Ga$_3$VO$_7$ (gallium vanadium oxide) (R3m) | r2SCAN | lattice thermal conductivity along the most conductive direction at 300 K (BTE, r2SCAN): 4.24 W/m-K
ZnGeO$_3$ (Pca2$_1$), temperature: 300 | r2SCAN | lattice thermal conductivity along the most conductive direction at 300 K (BTE, r2SCAN): 5.44 W/m-K | mean κ$_{lat}$ at 300 K with no phonon–isotope scattering (r2SCAN phonon BTE): 5.42 W/m-K | four-phonon contribution to the total scattering rate of heat-carrying phonons at 300 K (BTE, r2SCAN): 6.7 % | r2SCAN BTE mean free path Λ$_{50}$ at 50% thermal conductivity accumulation at 300 K: 45.7 nm | κ$_{lat}$ along the a axis at 300 K from the phonon Boltzmann equation in r2SCAN: 5.30 W/m-K | lattice thermal conductivity along the b axis at 300 K (BTE, r2SCAN): 5.44 W/m-K
orthorhombic perovskite AgNbO$_3$ (Pbcm) | r2SCAN | lattice thermal conductivity along the most conductive direction at 300 K (BTE, r2SCAN): 4.05 W/m-K
LiZr$_3$Co$_3$SnBi$_2$ (P3m1), temperature: 300 | r2SCAN+rVV10 | lattice thermal conductivity along the most conductive direction at 300 K (BTE, r2SCAN): 8.82 W/m-K | mean κ$_{lat}$ at 300 K with no phonon–isotope scattering (r2SCAN phonon BTE): 8.84 W/m-K | four-phonon contribution to the total scattering rate of heat-carrying phonons at 300 K (BTE, r2SCAN): 2.9 % | r2SCAN BTE mean free path Λ$_{50}$ at 50% thermal conductivity accumulation at 300 K: 70.2 nm | κ$_{lat}$ along the a axis at 300 K from the phonon Boltzmann equation in r2SCAN: 8.82 W/m-K | lattice thermal conductivity along the b axis at 300 K (BTE, r2SCAN): 8.82 W/m-K
BePt2S3 (I-4m2), temperature: 300 | r2SCAN | lattice thermal conductivity along the most conductive direction at 300 K (BTE, r2SCAN): 65.53 W/m-K | mean κ$_{lat}$ at 300 K with no phonon–isotope scattering (r2SCAN phonon BTE): 53.40 W/m-K | four-phonon contribution to the total scattering rate of heat-carrying phonons at 300 K (BTE, r2SCAN): 7.3 % | r2SCAN BTE mean free path Λ$_{50}$ at 50% thermal conductivity accumulation at 300 K: 183.1 nm | κ$_{lat}$ along the a axis at 300 K from the phonon Boltzmann equation in r2SCAN: 65.53 W/m-K | lattice thermal conductivity along the b axis at 300 K (BTE, r2SCAN): 65.53 W/m-K
sulvanite-type Cu$_3$TaTe$_4$, temperature: 300 | r2SCAN+rVV10 | lattice thermal conductivity along the most conductive direction at 300 K (BTE, r2SCAN): 5.05 W/m-K | mean κ$_{lat}$ at 300 K with no phonon–isotope scattering (r2SCAN phonon BTE): 5.12 W/m-K | four-phonon contribution to the total scattering rate of heat-carrying phonons at 300 K (BTE, r2SCAN): 8.4 % | r2SCAN BTE mean free path Λ$_{50}$ at 50% thermal conductivity accumulation at 300 K: 84.4 nm | κ$_{lat}$ along the a axis at 300 K from the phonon Boltzmann equation in r2SCAN: 5.05 W/m-K | lattice thermal conductivity along the b axis at 300 K (BTE, r2SCAN): 5.05 W/m-K
PtAsP (P2$_1$3), temperature: 300 | r2SCAN | lattice thermal conductivity along the most conductive direction at 300 K (BTE, r2SCAN): 45.23 W/m-K | mean κ$_{lat}$ at 300 K with no phonon–isotope scattering (r2SCAN phonon BTE): 45.85 W/m-K | four-phonon contribution to the total scattering rate of heat-carrying phonons at 300 K (BTE, r2SCAN): 2.8 % | r2SCAN BTE mean free path Λ$_{50}$ at 50% thermal conductivity accumulation at 300 K: 257.7 nm | κ$_{lat}$ along the a axis at 300 K from the phonon Boltzmann equation in r2SCAN: 45.23 W/m-K | lattice thermal conductivity along the b axis at 300 K (BTE, r2SCAN): 45.23 W/m-K
KGaAl$_2$SnP$_4$ (P3m1) | r2SCAN+rVV10 | lattice thermal conductivity along the most conductive direction at 300 K (BTE, r2SCAN): 13.40 W/m-K
NaPa3O8 (Pm-3m), temperature: 300 | r2SCAN | lattice thermal conductivity along the most conductive direction at 300 K (BTE, r2SCAN): 7.91 W/m-K | mean κ$_{lat}$ at 300 K with no phonon–isotope scattering (r2SCAN phonon BTE): 7.92 W/m-K | four-phonon contribution to the total scattering rate of heat-carrying phonons at 300 K (BTE, r2SCAN): 5.6 % | r2SCAN BTE mean free path Λ$_{50}$ at 50% thermal conductivity accumulation at 300 K: 15.4 nm | κ$_{lat}$ along the a axis at 300 K from the phonon Boltzmann equation in r2SCAN: 7.91 W/m-K | lattice thermal conductivity along the b axis at 300 K (BTE, r2SCAN): 7.91 W/m-K
α-Al2O3 (R-3c) | r2SCAN | lattice thermal conductivity along the most conductive direction at 300 K (BTE, r2SCAN): 38.24 W/m-K
Cu$_2$ZnSiSeS$_3$ (Cm) | r2SCAN | lattice thermal conductivity along the most conductive direction at 300 K (BTE, r2SCAN): 7.33 W/m-K
Al2PN (I-42d), temperature: 300, grain: 20 | r2SCAN | lattice thermal conductivity along the most conductive direction at 300 K (BTE, r2SCAN): 71.53 W/m-K | mean κ$_{lat}$ at 300 K with no phonon–isotope scattering (r2SCAN phonon BTE): 69.98 W/m-K | four-phonon contribution to the total scattering rate of heat-carrying phonons at 300 K (BTE, r2SCAN): 3.0 % | r2SCAN BTE mean free path Λ$_{50}$ at 50% thermal conductivity accumulation at 300 K: 187.9 nm | κ$_{lat}$ along the a axis at 300 K from the phonon Boltzmann equation in r2SCAN: 71.53 W/m-K | lattice thermal conductivity along the b axis at 300 K (BTE, r2SCAN): 71.53 W/m-K
SnSe$_2$ (tin selenide) (Fd-3m), temperature: 300 | r2SCAN | lattice thermal conductivity along the most conductive direction at 300 K (BTE, r2SCAN): 3.68 W/m-K | mean κ$_{lat}$ at 300 K with no phonon–isotope scattering (r2SCAN phonon BTE): 3.75 W/m-K | four-phonon contribution to the total scattering rate of heat-carrying phonons at 300 K (BTE, r2SCAN): 4.0 % | r2SCAN BTE mean free path Λ$_{50}$ at 50% thermal conductivity accumulation at 300 K: 63.4 nm | κ$_{lat}$ along the a axis at 300 K from the phonon Boltzmann equation in r2SCAN: 3.68 W/m-K | lattice thermal conductivity along the b axis at 300 K (BTE, r2SCAN): 3.68 W/m-K; vs measured: SnSe2 (P-3m1): thermal conductivity = 6.9 W/(m K) (single crystal, in the basal plane, 300 K, laser flash)
CsHgGaS$_3$ (cesium mercury gallium sulfide) (C2/c), temperature: 300 | r2SCAN+rVV10 | lattice thermal conductivity along the most conductive direction at 300 K (BTE, r2SCAN): 1.06 W/m-K | mean κ$_{lat}$ at 300 K with no phonon–isotope scattering (r2SCAN phonon BTE): 0.83 W/m-K | four-phonon contribution to the total scattering rate of heat-carrying phonons at 300 K (BTE, r2SCAN): 19.3 % | r2SCAN BTE mean free path Λ$_{50}$ at 50% thermal conductivity accumulation at 300 K: 6.7 nm | κ$_{lat}$ along the a axis at 300 K from the phonon Boltzmann equation in r2SCAN: 1.06 W/m-K | lattice thermal conductivity along the b axis at 300 K (BTE, r2SCAN): 1.05 W/m-K
PdSnS (palladium tin sulfide) (P2$_1$3), temperature: 300 | r2SCAN+rVV10 | lattice thermal conductivity along the most conductive direction at 300 K (BTE, r2SCAN): 14.29 W/m-K | mean κ$_{lat}$ at 300 K with no phonon–isotope scattering (r2SCAN phonon BTE): 14.81 W/m-K | four-phonon contribution to the total scattering rate of heat-carrying phonons at 300 K (BTE, r2SCAN): 5.0 % | r2SCAN BTE mean free path Λ$_{50}$ at 50% thermal conductivity accumulation at 300 K: 171.5 nm | κ$_{lat}$ along the a axis at 300 K from the phonon Boltzmann equation in r2SCAN: 14.29 W/m-K | lattice thermal conductivity along the b axis at 300 K (BTE, r2SCAN): 14.29 W/m-K
In$_2$GeS (I-42d) | r2SCAN+rVV10 | lattice thermal conductivity along the most conductive direction at 300 K (BTE, r2SCAN): 8.55 W/m-K
RbWSbO6 (Ima2), temperature: 300 | r2SCAN | lattice thermal conductivity along the most conductive direction at 300 K (BTE, r2SCAN): 2.38 W/m-K | mean κ$_{lat}$ at 300 K with no phonon–isotope scattering (r2SCAN phonon BTE): 1.98 W/m-K | four-phonon contribution to the total scattering rate of heat-carrying phonons at 300 K (BTE, r2SCAN): 17.0 % | r2SCAN BTE mean free path Λ$_{50}$ at 50% thermal conductivity accumulation at 300 K: 3.3 nm | κ$_{lat}$ along the a axis at 300 K from the phonon Boltzmann equation in r2SCAN: 2.38 W/m-K | lattice thermal conductivity along the b axis at 300 K (BTE, r2SCAN): 1.85 W/m-K
PdPo7O16 (C2), temperature: 300 | r2SCAN | lattice thermal conductivity along the most conductive direction at 300 K (BTE, r2SCAN): 1.66 W/m-K | mean κ$_{lat}$ at 300 K with no phonon–isotope scattering (r2SCAN phonon BTE): 1.49 W/m-K | four-phonon contribution to the total scattering rate of heat-carrying phonons at 300 K (BTE, r2SCAN): 8.0 % | r2SCAN BTE mean free path Λ$_{50}$ at 50% thermal conductivity accumulation at 300 K: 26.2 nm | κ$_{lat}$ along the a axis at 300 K from the phonon Boltzmann equation in r2SCAN: 1.53 W/m-K | lattice thermal conductivity along the b axis at 300 K (BTE, r2SCAN): 1.41 W/m-K
B3 Cu1 S4 (C2/m, no. 12), temperature: 300 | r2SCAN | lattice thermal conductivity along the most conductive direction at 300 K (BTE, r2SCAN): 6.93 W/m-K | mean κ$_{lat}$ at 300 K with no phonon–isotope scattering (r2SCAN phonon BTE): 4.22 W/m-K | four-phonon contribution to the total scattering rate of heat-carrying phonons at 300 K (BTE, r2SCAN): 13.0 % | r2SCAN BTE mean free path Λ$_{50}$ at 50% thermal conductivity accumulation at 300 K: 7.6 nm | κ$_{lat}$ along the a axis at 300 K from the phonon Boltzmann equation in r2SCAN: 2.22 W/m-K | lattice thermal conductivity along the b axis at 300 K (BTE, r2SCAN): 6.93 W/m-K
Cs$_3$VTe$_3$S (Pnma), temperature: 300 | r2SCAN+rVV10 | lattice thermal conductivity along the most conductive direction at 300 K (BTE, r2SCAN): 0.29 W/m-K | mean κ$_{lat}$ at 300 K with no phonon–isotope scattering (r2SCAN phonon BTE): 0.29 W/m-K | four-phonon contribution to the total scattering rate of heat-carrying phonons at 300 K (BTE, r2SCAN): 13.0 % | r2SCAN BTE mean free path Λ$_{50}$ at 50% thermal conductivity accumulation at 300 K: 13.0 nm | κ$_{lat}$ along the a axis at 300 K from the phonon Boltzmann equation in r2SCAN: 0.29 W/m-K | lattice thermal conductivity along the b axis at 300 K (BTE, r2SCAN): 0.29 W/m-K
AcTa$_7$O$_{19}$ (actinium tantalum oxide) (P1), temperature: 300 | r2SCAN | lattice thermal conductivity along the most conductive direction at 300 K (BTE, r2SCAN): 9.47 W/m-K | mean κ$_{lat}$ at 300 K with no phonon–isotope scattering (r2SCAN phonon BTE): 4.57 W/m-K | four-phonon contribution to the total scattering rate of heat-carrying phonons at 300 K (BTE, r2SCAN): 7.4 % | r2SCAN BTE mean free path Λ$_{50}$ at 50% thermal conductivity accumulation at 300 K: 15.6 nm | κ$_{lat}$ along the a axis at 300 K from the phonon Boltzmann equation in r2SCAN: 1.93 W/m-K | lattice thermal conductivity along the b axis at 300 K (BTE, r2SCAN): 9.47 W/m-K
PbGeO$_3$ (Cmc2$_1$), temperature: 300 | r2SCAN | lattice thermal conductivity along the most conductive direction at 300 K (BTE, r2SCAN): 1.65 W/m-K | mean κ$_{lat}$ at 300 K with no phonon–isotope scattering (r2SCAN phonon BTE): 1.40 W/m-K | four-phonon contribution to the total scattering rate of heat-carrying phonons at 300 K (BTE, r2SCAN): 15.8 % | r2SCAN BTE mean free path Λ$_{50}$ at 50% thermal conductivity accumulation at 300 K: 11.3 nm | κ$_{lat}$ along the a axis at 300 K from the phonon Boltzmann equation in r2SCAN: 1.23 W/m-K | lattice thermal conductivity along the b axis at 300 K (BTE, r2SCAN): 1.31 W/m-K
Cs$_2$SnBr$_2$Cl$_4$ (I4/mmm), temperature: 300 | r2SCAN | lattice thermal conductivity along the most conductive direction at 300 K (BTE, r2SCAN): 0.41 W/m-K | mean κ$_{lat}$ at 300 K with no phonon–isotope scattering (r2SCAN phonon BTE): 0.39 W/m-K | four-phonon contribution to the total scattering rate of heat-carrying phonons at 300 K (BTE, r2SCAN): 28.5 % | r2SCAN BTE mean free path Λ$_{50}$ at 50% thermal conductivity accumulation at 300 K: 6.3 nm | κ$_{lat}$ along the a axis at 300 K from the phonon Boltzmann equation in r2SCAN: 0.41 W/m-K | lattice thermal conductivity along the b axis at 300 K (BTE, r2SCAN): 0.41 W/m-K
LiB$_3$O$_5$ (P2$_1$), temperature: 300 | r2SCAN | lattice thermal conductivity along the most conductive direction at 300 K (BTE, r2SCAN): 6.69 W/m-K | mean κ$_{lat}$ at 300 K with no phonon–isotope scattering (r2SCAN phonon BTE): 5.19 W/m-K | four-phonon contribution to the total scattering rate of heat-carrying phonons at 300 K (BTE, r2SCAN): 16.0 % | r2SCAN BTE mean free path Λ$_{50}$ at 50% thermal conductivity accumulation at 300 K: 19.7 nm | κ$_{lat}$ along the a axis at 300 K from the phonon Boltzmann equation in r2SCAN: 6.28 W/m-K | lattice thermal conductivity along the b axis at 300 K (BTE, r2SCAN): 5.31 W/m-K; vs measured: LiB3O5 (Pna21): thermal conductivity = 3.5 W/(m K) (single crystal)
HfTeO$_5$ (C2/c) | r2SCAN | lattice thermal conductivity along the most conductive direction at 300 K (BTE, r2SCAN): 20.04 W/m-K
MnHfSi$_2$Se$_6$ (R3), temperature: 300 | r2SCAN+rVV10 (remark: without scattering by spins) | lattice thermal conductivity along the most conductive direction at 300 K (BTE, r2SCAN): 3.97 W/m-K | mean κ$_{lat}$ at 300 K with no phonon–isotope scattering (r2SCAN phonon BTE): 3.08 W/m-K | κ$_{lat}$ along the a axis at 300 K from the phonon Boltzmann equation in r2SCAN: 3.97 W/m-K | lattice thermal conductivity along the b axis at 300 K (BTE, r2SCAN): 3.97 W/m-K | c-axis phonon thermal conductivity κ$_{ph}$ at T = 300 K (Boltzmann transport equation, r²SCAN meta-GGA): 1.21 W/m-K
K$_3$InP$_2$ (potassium indium phosphide) (Ibam), temperature: 300 | r2SCAN+rVV10 | lattice thermal conductivity along the most conductive direction at 300 K (BTE, r2SCAN): 1.31 W/m-K | mean κ$_{lat}$ at 300 K with no phonon–isotope scattering (r2SCAN phonon BTE): 1.16 W/m-K | four-phonon contribution to the total scattering rate of heat-carrying phonons at 300 K (BTE, r2SCAN): 14.0 % | r2SCAN BTE mean free path Λ$_{50}$ at 50% thermal conductivity accumulation at 300 K: 14.2 nm | κ$_{lat}$ along the a axis at 300 K from the phonon Boltzmann equation in r2SCAN: 1.04 W/m-K | lattice thermal conductivity along the b axis at 300 K (BTE, r2SCAN): 1.12 W/m-K
Mg$_2$W$_3$O$_8$ (magnesium tungsten oxide) (P6$_3$mc), temperature: 300 | r2SCAN | lattice thermal conductivity along the most conductive direction at 300 K (BTE, r2SCAN): 24.31 W/m-K | mean κ$_{lat}$ at 300 K with no phonon–isotope scattering (r2SCAN phonon BTE): 20.23 W/m-K | four-phonon contribution to the total scattering rate of heat-carrying phonons at 300 K (BTE, r2SCAN): 1.7 % | r2SCAN BTE mean free path Λ$_{50}$ at 50% thermal conductivity accumulation at 300 K: 106.4 nm | κ$_{lat}$ along the a axis at 300 K from the phonon Boltzmann equation in r2SCAN: 24.31 W/m-K | lattice thermal conductivity along the b axis at 300 K (BTE, r2SCAN): 24.31 W/m-K
ZnBeO$_2$ (zinc beryllium oxide) (I-42d), temperature: 300 | r2SCAN | lattice thermal conductivity along the most conductive direction at 300 K (BTE, r2SCAN): 28.23 W/m-K | mean κ$_{lat}$ at 300 K with no phonon–isotope scattering (r2SCAN phonon BTE): 28.20 W/m-K | four-phonon contribution to the total scattering rate of heat-carrying phonons at 300 K (BTE, r2SCAN): 4.2 % | r2SCAN BTE mean free path Λ$_{50}$ at 50% thermal conductivity accumulation at 300 K: 156.0 nm | κ$_{lat}$ along the a axis at 300 K from the phonon Boltzmann equation in r2SCAN: 28.23 W/m-K | lattice thermal conductivity along the b axis at 300 K (BTE, r2SCAN): 28.23 W/m-K
Zn2AlTaN4 (Pm) | r2SCAN | lattice thermal conductivity along the most conductive direction at 300 K (BTE, r2SCAN): 13.82 W/m-K
delafossite LaCuO$_2$ (R-3m), temperature: 300 | r2SCAN | lattice thermal conductivity along the most conductive direction at 300 K (BTE, r2SCAN): 20.15 W/m-K | mean κ$_{lat}$ at 300 K with no phonon–isotope scattering (r2SCAN phonon BTE): 15.10 W/m-K | four-phonon contribution to the total scattering rate of heat-carrying phonons at 300 K (BTE, r2SCAN): 18.3 % | r2SCAN BTE mean free path Λ$_{50}$ at 50% thermal conductivity accumulation at 300 K: 181.3 nm | κ$_{lat}$ along the a axis at 300 K from the phonon Boltzmann equation in r2SCAN: 12.49 W/m-K | lattice thermal conductivity along the b axis at 300 K (BTE, r2SCAN): 12.49 W/m-K
Cs$_3$SrBiZrTe$_3$ (P-1) | r2SCAN | lattice thermal conductivity along the most conductive direction at 300 K (BTE, r2SCAN): 0.29 W/m-K